Simulation summary

formula  symmetry  functional  result
monoclinic Mo4ErK5O16  C2/c  DFT (r2SCAN)  modulus of elasticity in shear 18 GPa; Young's modulus (Y) 46 GPa
orthorhombic ordered Hf0.5Zr0.5Ni  Pmc2_1  DFT (r2SCAN)  average formation energy E_f for a vacancy set 2.17 eV
Ni2Ga3  Cm  DFT (r2SCAN)  volumetric mass density 7.98 g/cm^3; decomposition energy ΔEd (compound minus competing phases) 61 meV/atom; cohesive energy Ec 3.93 eV/atom; DOS at the Fermi level 0.33 per eV per atom
inverse perovskite PbBa3O  Pm-3m  r2SCAN+rVV10  total magnetic moment per atom 0.00 Bohr magnetons per atom
orthorhombic Ba3Si4Te  Pnma  DFT (r2SCAN)  bulk modulus 30 GPa
orthorhombic CuY2CsSe4  Cmcm  an optimally tuned hybrid (PBE-based, with a spin-orbit correction)  theoretical smallest vertical gap minus fundamental gap at the optimally tuned hybrid level 0.21 eV
orthorhombic LiF2  Pnnm  r2SCAN+rVV10  volumetric mass density 2.66 g/cm^3; decomposition energy ΔEd (compound minus competing phases) 89 meV/atom; cohesive energy Ec 3.21 eV/atom
tetragonal NiFeYSi2  I-4m2  DFT (r2SCAN)  average volume per atom 15.1 Å³/atom
triclinic Bi4SnRh4Sb3(11-1) surface  P1  r2SCAN+rVV10  surface formation energy 1.11 J/m^2
orthorhombic PtPd2Zr(001) surface  Cmcm  DFT (r2SCAN)  surface formation energy 1.77 J/m^2
orthorhombic AlYCaO4  Pnma  an estimate of Ce³⁺'s light (PBEsol ΔSCF and a learned potential's force constants, scaled to measurement)  predicted energy of the 5d–4f luminescence of Ce³⁺ 2.85 eV
tetragonal WNa5SbSe8  I-4m2  r2SCAN+rVV10  theoretical band gap 1.55 eV